Simulation summary

1. AlB2-type TiB2: DFT (r2SCAN) electron-phonon coupling strength λ 0.119, electronic mean free path at T = 300 K 37.12 nm
2. TiTaW2 in Pmmm: DFT (r2SCAN) electron-phonon coupling strength λ 0.804, electronic mean free path at T = 300 K 3.892 nm
3. Zr3InN in Pmmm: DFT (r2SCAN) (remark: doubtful) electron-phonon coupling strength λ 0.683, electronic mean free path at T = 300 K 3.038 nm
4. LuSi in Cmcm, on the lattice of ScSi: DFT (r2SCAN) electron-phonon coupling strength λ 0.244, electronic mean free path at T = 300 K 10.87 nm
5. Ta3CN2 in Amm2: DFT (r2SCAN) electron-phonon coupling strength λ 0.362, electronic mean free path at T = 300 K 8.325 nm
6. CaCu5 in F-43m, at the lattice parameters of LaCu5: DFT (PBEsol) electron-phonon coupling strength λ 0.479, electronic mean free path at T = 300 K 6.302 nm
7. Ti3Ru4Al in Pmmm: DFT (r2SCAN) electron-phonon coupling strength λ 0.127, electronic mean free path at T = 300 K 24.21 nm
8. GaP2 in Pa-3: DFT (r2SCAN) electron-phonon coupling strength λ 0.479, electronic mean free path at T = 300 K 6.782 nm
9. ZrNbCN in Pmma: DFT (r2SCAN) electron-phonon coupling strength λ 0.313, electronic mean free path at T = 300 K 10.31 nm
10. ZrIrRhNi in Pmmm: DFT (r2SCAN) electron-phonon coupling strength λ 0.352, electronic mean free path at T = 300 K 6.682 nm
11. MgScNiCu in F-43m: DFT (r2SCAN) electron-phonon coupling strength λ 0.339, electronic mean free path at T = 300 K 7.519 nm
12. NbTiWSi6 in P2: DFT (r2SCAN) electron-phonon coupling strength λ 0.419, electronic mean free path at T = 300 K 7.476 nm
13. Ti3TaAl4 in C2/m: DFT (r2SCAN) electron-phonon coupling strength λ 0.416, electronic mean free path at T = 300 K 6.402 nm
14. ZnNiP in F-43m: DFT (r2SCAN) electron-phonon coupling strength λ 0.535, electronic mean free path at T = 300 K 4.492 nm
15. BaSrMg in F-43m: DFT (r2SCAN) (remark: doubtful: two programs disagree under PBEsol) electron-phonon coupling strength λ 0.579
16. WC-type NbN in P-6m2, -3% biaxial strain in the (10-10) plane: DFT (r2SCAN) (remark: doubtful) electron-phonon coupling strength λ 0.094, electronic mean free path at T = 300 K 27.98 nm; vs expt.: unstrained NbN (Fm-3m): electron–phonon coupling constant 0.906 (by McMillan's formula)
17. Ni3Si in Pm-3m: DFT (r2SCAN) (remark: doubtful) electron-phonon coupling strength λ 0.124, electronic mean free path at T = 300 K 9.346 nm
18. ZrRuAl in Cmcm: DFT (r2SCAN) electron-phonon coupling strength λ 0.569, electronic mean free path at T = 300 K 5.185 nm
19. NbO in Pm-3m, pressure: 10 GPa: DFT (r2SCAN) electron-phonon coupling strength λ 0.492, electronic mean free path at T = 300 K 9.160 nm
20. MgLa2 in C2/c: DFT (PBEsol) electron-phonon coupling strength λ 1.077, electronic mean free path at T = 300 K 1.536 nm
21. InNiSb in F-43m: DFT (r2SCAN) electron-phonon coupling strength λ 0.239, electronic mean free path at T = 300 K 13.29 nm
22. NbTa2Mo in F-43m, on the lattice of NbW2Mo: DFT (r2SCAN) electron-phonon coupling strength λ 0.635, electronic mean free path at T = 300 K 6.189 nm
23. cubic LaH2: DFT (r2SCAN) electron-phonon coupling strength λ 0.258, electronic mean free path at T = 300 K 8.202 nm
24. B2 LuZn in Pm-3m: DFT (PBEsol) electron-phonon coupling strength λ 0.443, electronic mean free path at T = 300 K 3.933 nm